When MgAl2O4 (Fd-3m) is measured, the volume is 9.45 Å³/atom (diffraction). When MgAl2O4 spinel [Fd-3m] is calculated with rigid-ion Morse (force field), the volume is 9.4 Å³/atom.

When a (11-20) slab of TaP [No. 187] (d_slab = 8.2 Å) is calculated with GGA-PBEsol, the surface energy is 2.84 J/m2.

When neutral titanium on the magnesium site in geikielite (MgTiO3) [No. 148] (40-atom supercell, referenced to the pure elements) is calculated with LDA (remark: doubtful: it includes the strain energy of another functional's geometry), the formation energy is 0.32 eV.

When a neutral vacant nitrogen site in sinoite (Si2N2O) (simulation box of 30 atoms) is calculated with mBJ, the net spin moment of the cell is 1 μB and the largest spin moment on one atom is 0.208 μB.

We ran GGA-PBE on a neutral vacant magnesium site in KMgScN2 [No. 115] (simulation box of 40 atoms) and found that its net spin moment of the cell is 2 μB and its largest spin moment on one atom is 0.304 μB.

When Na2CuO2 [Immm] is calculated with GGA-PBEsol, the density of states within about 0.2 eV of the Fermi level is 0.290 states/eV per atom, the spin polarisation near the Fermi level is -22.28 % and the largest spin moment on one atom is 0.406 μB.

When VNbO4 [Pmn21] is calculated with GGA-PBE, the density of states within about 0.4 eV of the Fermi level is 0.445 states/eV per atom, the spin polarisation near the Fermi level is 71.20 % and the largest spin moment on one atom is 1.704 μB.

When ordered Na0.5Li0.5Ta0.5Nb0.5O3 [No. 146] is calculated with SevenNet-0 (machine-learned potential), the volume is 11.8 Å³/atom.

When neutral magnesium on the tungsten site (site 1 of 2) in ordered Mg0.5Zn0.5WO4 [No. 3] (simulation box of 24 atoms) is calculated with LDA, the computed widest gap near the Fermi level is 3.101 eV and the computed gap between filled and empty levels is 0.000 eV.

When Au5CuSn6 [No. 164] is calculated with r²SCAN, the lattice constant a is 4.326 Å and the lattice constant c is 16.43 Å.

In the lab, PbS (Fm-3m) shows an ionisation energy of 5 eV (photoemission threshold). We ran GGA-PBE on a (001) slab of galena (PbS) [No. 225] (d_slab = 11.8 Å) and found that its ionization potential is 4.48 eV.

When an atomically thin sheet of ScGe2SbSe5 [No. 156] (1-layer) is calculated with vdW-DF-C09 (remark: doubtful: it includes the strain energy of another functional's geometry), the formation energy is -0.66 eV/atom.